When tetragonal KMgBi in P4/nmm (at a pressure of 8 GPa) is calculated with PET-MAD-S 1.6 (machine-learned potential), the volume is 26.7 Å³ per atom.
We ran PBEsol on monoclinic SnAu₂Sb in Pm and found that its volume is 21.7 Å³ per atom.
When rhombohedral Ba₂OsBiO₆ in R-3 is calculated with B3LYP (remark: not the ground state), the volume is 15.8 Å³ per atom.
When elpasolite K₂LiScF₆ is calculated with PBEsol, the volume is 13.4 Å³ per atom.
When orthorhombic NiCuAl in Imm2 is calculated with PET-OMat-S (machine-learned potential), the volume is 12.1 Å³ per atom.
We ran Hartree-Fock on orthorhombic Mg₄SnSe₅ in Immm and found that its volume is 23.7 Å³ per atom.
We ran MACE-MPA-0+D3(BJ) (machine-learned potential) on tetragonal RbNa₂SbO₄ in I-42m ((001)-plane biaxial strain: +2%) and found that its volume is 17.4 Å³ per atom.
We ran rVV10 on triclinic Al₄Te₄BrClI₂ in P1 and found that its volume is 35.1 Å³ per atom.
When orthorhombic MgCdSeS in Pmm2 ((001)-plane biaxial strain: -0.75%) is calculated with PBEsol, the volume is 19.9 Å³ per atom.
We ran rev-vdW-DF2 on Sb2S2Te in R-3m (+0.75% biaxial strain in the (0001) plane) and found that its volume is 27.0 Å³ per atom.
We ran r2SCAN on cubic Y₃AlN in Pm-3m and found that its volume is 21.7 Å³ per atom.
We ran r2SCAN on orthorhombic Ir in Cmcm and found that its volume is 14.3 Å³ per atom. In experiments on Ir (Fm-3m), the volume is 14.15 Å³/atom (diffraction).
When Ru5Ni in P-6m2 is calculated with LDA, the volume is 12.7 Å³ per atom.
We ran MS-B86bl on HfPbO4 in Cmmm and found that its volume is 13.6 Å³ per atom.
We ran PBEsol on tetragonal GaAl₂P₃ in I-4m2 ((001)-plane biaxial strain: -2%) and found that its volume is 19.9 Å³ per atom.
When CuAu-ordered CuInS₂ in P-4m2 is calculated with r2SCAN, the volume is 21.2 Å³ per atom. Experimentally, CuInS2 (I-42d) has a volume of 21.22 Å³/atom (diffraction).